Computed values

| Crystal | Symmetry | System | Method | Remark | Result | measured |
|---|---|---|---|---|---|---|
| hexagonal SiO₂ | P6₂22, No. 180 | +1% biaxial strain in the (11-20) plane | HSE06@PBE | - | theoretical E_g (direct) 7.650 eV | unstrained SiO2 (P42/mnm): optical gap = 8.75 eV (single crystal, 290 K, optical absorption threshold) |
| 1T-PtS₂ | P-3m1, No. 164 | - | LDA | - | theoretical E_g (direct) 0.735 eV | - |
| monoclinic YScGa₆N₈ | C2/m, No. 12 | - | r²SCAN+D3(BJ)-ATM | doubtful: the gap is so narrow that the bands may be inverted | average electron effective mass 0.19 m0 | - |
| monoclinic CuTe₂I | P2₁/c, No. 14 | +4.5% shear strain between [001] and [010] | r²SCAN+D3(BJ) | - | hole eff. mass (directional harmonic avg.) 0.658 m0; strain energy 2.692 meV atom⁻¹; shear stress σ_s 0.610 GPa | - |
| trigonal SnSi₂ | P3m1, No. 156 | - | rev-vdW-DF2 | doubtful: it includes the strain energy of another functional's geometry | formation energy per atom 0.2 eV per atom | - |
| Na3YCl6 | R-3 | - | GGA-PBE | doubtful: it includes the strain energy of another functional's geometry | total-energy difference E − E_P21/c -2.85 meV atom⁻¹ | - |
| L12 AuCu3 | Pm-3m | - | MACE-MPA-0 (machine-learned potential) | without LO-TO splitting | top zone-centre optical mode 202 cm^-1 | - |
| SnZnSSe | P4/mmm | on the lattice of PbZnSSe | PBE+D3(BJ) | - | theoretical bandgap energy 0.0 eV | - |
| orthorhombic HfTi₃O₈ | Pmmm, No. 47 | - | GGA-PBE | - | atomic volume 10 Å3/atom | - |
| rhombohedral MgZn₃Se₄ | R3m, No. 160 | - | LDA | - | average electron effective mass 0.10 m0 | - |
| rhombohedral In₃GaSe₂S₂ | R3m, No. 160 | - | PBE+D3(BJ) | - | hole eff. mass (directional harmonic avg.) 0.219 m0 | - |
| rhombohedral Y₃ScO₆ | R3, No. 146 | - | GGA-PBEsol | doubtful | hole eff. mass (directional harmonic avg.) 2.801 m0 | - |